[r2SCAN meta-GGA] (111)-oriented CsAg3Te3 surface (Pm-3n, no. 223): γ_surf = 0.22 J m⁻²
[r2SCAN meta-GGA] antiperovskite Mn3IrN (Pm-3m): mass per unit volume = 10.15 g/cm³, formation energy with respect to competing phases = 2 meV per atom, cohesive energy per atom = 4.83 eV atom⁻¹, density of states at the Fermi level = 0.31 per eV per atom
[r2SCAN meta-GGA] MnCo2Ga3 (P4/mmm, no. 123): formation energy per atom = -0.17 eV atom⁻¹
[AMSET without the carriers' screening of phonons (r2SCAN's bands fitted to HSE06's, with spin-orbit coupling)] CdSiAsP (I212121): AMSET-calculated electron mobility μ_e at 600 K = 126 cm²/(V s), AMSET-calculated power factor (PF) at 600 K, maximised over electron concentration = 27.4 μW/(cm K²), thermoelectric power from AMSET for 10¹⁹ electrons/cm³ at 600 K = -309 uV/K, zT_max (n-type, 600 K, assumed κ_lat) = 0.81, electron mobility μ_e at 600 K along the second-highest-mobility axis (AMSET) = 136 cm²/(V s), intrinsic electron–polar-phonon scattering rate at 600 K = 37.3 per ps
[r2SCAN+U] trirutile Cr2WO6: wavenumber of the lowest optical phonon at the Γ point = 96 cm⁻¹
[Boltzmann equation in the hybrid HSE06] LiAlTiO4 (P4322), temperature: 300: average lattice thermal conductivity at 300 K from the Boltzmann transport equation (HSE06) = 6.64 W/mK, lattice thermal conductivity along the least conductive direction at 300 K (BTE, HSE06) = 6.47 W/mK, max-to-min anisotropy ratio of the phonon thermal conductivity at 300 K from HSE06 BTE calculations = 1.08, average phonon broadening relative to mode frequency at 300 K from the BTE with the HSE06 hybrid functional = 3.19 %, coherence (tunnelling) conductivity normalised to total κ_L at 300 K (HSE06 + BTE) = 14.70 %
[r2SCAN+rVV10, at 300 K with vibrations] Mg2CdSeS2 (Cmc2_1, no. 36): r2SCAN volume at 300 K including vibrational effects = 24.54 A^3/atom
[r2SCAN meta-GGA] (101)-oriented Cu2MgSnTe4 surface (I-42m, no. 121): γ_surf = 0.40 J m⁻²
[r2SCAN meta-GGA] KAsO3 (P-1): mass per unit volume = 3.06 g/cm³, formation energy with respect to competing phases = -20 meV per atom, cohesive energy per atom = 4.12 eV atom⁻¹
[r2SCAN meta-GGA] Sc2In2S (R-3m, no. 166): hyperbolic window width ΔE = 0.00 eV, CIELAB chroma C*_ab = 8, lightness L* = 78, a* = -1, b* = 8, minimum plasma energy over polarizations = 3.25 eV
[phonons at Γ and the response to a field (r2SCAN+rVV10)] AgMg2AlTe4 (I-42m, no. 121), temperature: 300, carriers: holes, doping: 19: static dielectric constant used in AMSET = 8.1, effective polar optical phonon energy = 32 meV
[r2SCAN meta-GGA] Rb2Cu2SnTe4 (C2/c): magnetic moment per atom = 0.00 μB/atom
[HSE06 hybrid DFT] orthorhombic perovskite lanthanum scandium oxide: calculated lowest direct bandgap = 5.85 eV, calculated E_g^SOC = 5.82 eV [experiment: band gap 6.0 eV (onset of optical conductivity)]
[r2SCAN+rVV10] InAsSe (Cmc2_1, no. 36): mean atomic volume = 29.7 A^3/atom
[rev-vdW-DF2] Ge2Te3 (R-3m): mean atomic volume = 27.2 A^3/atom
[HSE06 hybrid DFT] SrGa2Sb2O7 (R32, no. 155): mean atomic volume = 17.1 A^3/atom
[r2SCAN+U] TlFeO3 (Pnma, no. 62): mass per unit volume = 8.94 g/cm³, formation energy with respect to competing phases = 30 meV per atom
[r2SCAN with independent particles and HSE06's gap, where absorption reaches 1 per μm] SiS2 (Fdd2), gap: HSE06, wavelength: 589, thickness: 500 (remark: by direct transitions alone, 0.15 eV above the indirect gap): threshold energy hν for an absorption coefficient of 1 per micron = 4.38 eV
[r2SCAN meta-GGA] ZrMoAl (Amm2, no. 38): average interband ε_2 from 800 to 2500 nm = 51.8, average 700–1350 nm optical absorption per particle volume for a small spherical nanoparticle in water = 4.0 μm² per μm³, average 400–700 nm optical absorption per particle volume for a small spherical nanoparticle in water = 12.8 μm² per μm³
[isotropic Eliashberg theory in PBEsol] Ca2ZrN2 (P-3m1, no. 164): isotropic Migdal–Eliashberg critical temperature = 0.0 K
[r2SCAN+rVV10] AsSe2 (C2, no. 5): calculated energy gap = 1.28 eV
[r2SCAN meta-GGA] CeCdTl (P6_3/mmc, no. 194): modulus of elasticity in shear = 35 GPa, Young's modulus E = 86 GPa
[r2SCAN meta-GGA] (001)-oriented Ta2PtBe2 surface (P4/mbm, no. 127): γ_surf = 3.14 J m⁻²
[r2SCAN+rVV10] InGeTe3 (R-3), temperature: 300, grain: 20: lattice contribution to the c-axis thermal conductivity at 300 K from Boltzmann transport theory at the r2SCAN level = 0.72 W/mK [experiment: thermal conductivity 0.75 W/(m K) (polycrystal, 95% dense, 295 K, laser flash)]
[GW (G0W0 from r2SCAN)] Sb4SiTe7 (P-3m1), start: r²SCAN: calculated energy gap = 0.57 eV
[optB86b-vdW] Sn4SbTe3 (R-3m, no. 166): mean atomic volume = 31.1 A^3/atom
[r2SCAN meta-GGA] Ti3Cu2 (P4/nmm, no. 129): calculated energy gap = 0.00 eV
[r2SCAN meta-GGA] Sr3Ag4Ga4 (Immm), (110) surface: γ_surf = 0.76 J m⁻²
[r2SCAN+U] Mn3V2Si3O12 (Ia-3d): formation energy per atom = -2.66 eV atom⁻¹
[Boltzmann equation in r2SCAN] Ca6GeO8 (Fm-3m): fractional contribution of intermode tunnelling to κ_ph at T = 300 K from the phonon Boltzmann equation in r2SCAN = 6.08 %, anisotropy factor κ_lat(max)/κ_lat(min) at T = 300 K from the BTE with the r2SCAN meta-GGA = 1.00, smallest eigenvalue of the κ_L tensor at 300 K (r2SCAN-BTE) = 8.71 W/mK, r2SCAN Boltzmann-equation mean phonon linewidth relative to frequency at 300 K = 1.93 %, r2SCAN direction-averaged lattice thermal conductivity κ_L at 300 K = 8.71 W/mK
[HSE06 hybrid DFT] RhSnS (P2_1/c, no. 14): calculated energy gap = 0.55 eV
[r2SCAN+U+rVV10] Ca2Cu(PO4)2 (P-1, no. 2) (remark: with a line 88% as strong at 1033 cm⁻¹): strongest IR peak position = 996 cm⁻¹